Compound	Symmetry	System	Theory	Remark	Result	expt.
Ti₄W₅	P3̄m1	-	PBEsol	-	volume per atom 16 A^3/atom	-
In2Al2PAs3	Cmmm	-	r2SCAN+rVV10	doubtful: it includes the strain energy of another functional's geometry	ΔH_f -0.1 eV/atom	-
Ag4Au5Zn	P2/m	-	PBEsol	-	bulk modulus B 146 GPa	-
Sr2CaNAs	P4/mmm	-	r2SCAN	-	theoretical bandgap 0.6 eV	-
Ga₃BN₂Sb₂	Pm	-	HSE06	-	theoretical bandgap 0.0 eV	-
Al₂SeSCl₂	Pm	+2.4% [010] uniaxial strain	MN12-SX	-	effective mass of electrons 0.43 m₀	-
Mg₃Be₂Se₂Te₃	Imm2	-	optPBE-vdW	-	volume per atom 27 A^3/atom	-
cerium fluorosulfide (CeSF)	P4/nmm	-	LDA	doubtful: it includes the strain energy of another functional's geometry	ΔH_f -3.1 eV/atom	-
B₂S₂O₉	C2	under biaxial strain of +0.5% in the (001) plane	LDA	-	theoretical minimum direct band gap 7.322 eV	-
ZrTi₃B₂	P1	ordered, space group P1, 41% unlike pairs	r2SCAN	-	theoretical bandgap 0.0 eV	-
Fe₈Co₄SnGe₃	P4̄3m	-	HSE06	-	ΔH_f -0.1 eV/atom	-
CdPbF₆	R3̄	-	HSE06	-	theoretical bandgap 3.7 eV	-
NbFe₆Ir	P4/mmm	-	PBEsol	-	mass density 10.52 g/cm^3; mean distance to the closest neighbouring atom 2.511 angstrom; cell parameter a 4.085 angstrom; lattice constant c 5.869 angstrom; average of the 8 shortest interatomic distances from the Nb site 2.522 angstrom	-
27H-carborundum	-	+1% [112̄0] uniaxial strain	HSE06	-	mean transverse strain ε_trans -0.148 %	-
PbCdSn2Te4	I4/mmm	-	SevenNet-0 (machine-learned potential)	-	volume per atom 33 A^3/atom	-
FrK₂NbO₄	I4̄2m	shear strain of +4.5% between the [110] and [001] directions	PET-MAD-S 1.6 (machine-learned potential)	-	strain energy 1.060 meV/atom; tangential stress 0.409 GPa	-
Ni₂AuZn	P4/mmm	-	HISS	doubtful: the cell isn't fully relaxed	mean density of states in a window of roughly ±0.2 eV centred on E_F 0.247 states/eV per atom; spin polarisation in the vicinity of the Fermi level -9.87 %; highest spin magnetic moment among all atomic sites 1.000 Bohr magnetons	-
FeCu₁₂In₃	P4/mmm	+1.5% [100] uniaxial strain	HSE12s	-	mean density of states in a window of roughly ±0.4 eV centred on E_F 0.244 states/eV per atom; spin polarisation in the vicinity of the Fermi level -8.35 %; highest spin magnetic moment among all atomic sites 3.563 Bohr magnetons	-
nickel cyanamide (NiCN₂)	P6₃/mmc	at the lattice parameters of PbCN₂	PBEsol+SOC	-	highest spin magnetic moment among all atomic sites 1.416 Bohr magnetons; maximum on-site orbital magnetic moment (absolute value) 0.243 Bohr magnetons	-
ScPtCo₂	P4/mmm	-	r2SCAN	-	stiffness matrix element C12 184.4 GPa; stiffness matrix element C13 96.60 GPa; stiffness matrix element C33 210.6 GPa; stiffness matrix element C44 89.91 GPa; highest spin magnetic moment among all atomic sites 1.669 Bohr magnetons; VRH Poisson's ratio 0.309	-
MgHg2Se3	P-3m1	-	r2SCAN	-	volume per atom 23 A^3/atom	-
TiZr₃S₄Se₄	P3m1	pressure: 1 GPa	BEEF-vdW	-	volume per atom 24 A^3/atom	-
LiBGeO4	I-4	-	PBEsol	-	cell parameter a 4.513 angstrom; lattice constant c 6.900 angstrom; mass density 3.649 g/cm^3; mean distance to the closest neighbouring atom 1.591 angstrom; shortest Li–neighbor distance in the first coordination shell 1.987 angstrom; d_max from Li to its first coordination shell 1.987 angstrom	a = 4.508 Å (powder XRD)
CsCr₅Se₈	C2/m	pressure: 2 GPa	PET-OMat-S (machine-learned potential)	-	volume per atom 22 A^3/atom	-
ScHf₂Fe₉	R3̄m	uniaxial [0001] strain of -4.5%, laterally clamped	PET-OMat-S (machine-learned potential)	-	strain energy 19.48 meV/atom; uniaxial tensile stress (negative in compression) -10.14 GPa	-
MnP-type nickel monogermanide	-	-1% [001] uniaxial strain	r2SCAN	-	mean density of states in a window of roughly ±0.2 eV centred on E_F 0.260 states/eV per atom; strain energy 0.574 meV/atom; uniaxial tensile stress (negative in compression) -1.381 GPa	-
VNi7	Fm-3m	+1% biaxial strain in the (001) plane	PBEsol+DMFT	-	theoretical bandgap 0.0 eV	-
VCu₂	Immm	-	PBEsol+DMFT	-	largest long-lived d-shell local moment in the paramagnetic state 0.586 Bohr magnetons; maximum short-time (τ = 0) d-shell moment 2.042 Bohr magnetons; quasiparticle mass renormalisation 1.496	-
Ni₂PdIn₂	P3m1	-	HSE06	-	mean density of states in a window of roughly ±0.2 eV centred on E_F 0.393 states/eV per atom	-
Hf2NbS5Te	Cm	-	rev-vdW-DF2	-	volume per atom 22 A^3/atom	-
CoNi₅O₈	F4̄3m	under biaxial strain of -1% in the (111) plane	PBEsol	doubtful	mean density of states in a window of roughly ±0.4 eV centred on E_F 0.468 states/eV per atom; spin polarisation in the vicinity of the Fermi level -76.38 %; highest spin magnetic moment among all atomic sites 2.213 Bohr magnetons; strain energy 1.896 meV/atom; mean in-plane normal stress in the tension-positive convention -3.100 GPa	-
KNp₂Te₆	Immm	-	PBEsol	-	cell parameter a 4.205 angstrom; b 6.004 angstrom; lattice constant c 23.02 angstrom; mass density 7.307 g/cm^3; mean distance to the closest neighbouring atom 3.072 angstrom; shortest Np–neighbor distance in the first coordination shell 3.054 angstrom	-